Computed values

1. Co2Pd3Fe3 (space group Pmmm): PBEsol+DMFT maximum PM-phase persistent d-shell moment 2.719 Bohr magnetons, largest instantaneous d-shell magnetic moment 2.877 Bohr magnetons
2. Ag2Ni3Rh (space group Amm2): PBEsol+DMFT maximum PM-phase persistent d-shell moment 0.505 Bohr magnetons, largest instantaneous d-shell magnetic moment 1.202 Bohr magnetons, quasiparticle mass renormalization 2.511
3. La2InTe (space group Pmmm): HSE06 DOS near E_F (about ±0.2 eV) 0.468 states/eV per atom, average v_F 5.019 10⁵ m/s
4. VTaHf2S8 (space group P3m1): rVV10 formation energy from the elements -1.33 eV atom⁻¹
5. NiSeTe (space group P213), at 5 GPa: r2SCAN cell volume per atom 18.5 A^3/atom
6. CrB2 (space group Cmmm), spins up-up-down-down: PBEsol largest on-site spin moment 1.143 Bohr magnetons, energy relative to the ferromagnetically initialized state -29.60 meV per Cr atom, DOS near E_F (about ±0.4 eV) 0.596 states/eV per atom [measured: CrB2 (hexagonal C32 (AlB2-type), P6/mmm): ordered moment 0.5 μB (single crystal, for Cr, neutron scattering)]
7. GaInTe3 (space group R3m): rev-vdW-DF2 DOS near E_F (about ±0.2 eV) 0.338 states/eV per atom
8. SeBr3 (space group Cm): PET-OMAD-S+D3(BJ) (machine-learned potential) cell volume per atom 27.7 A^3/atom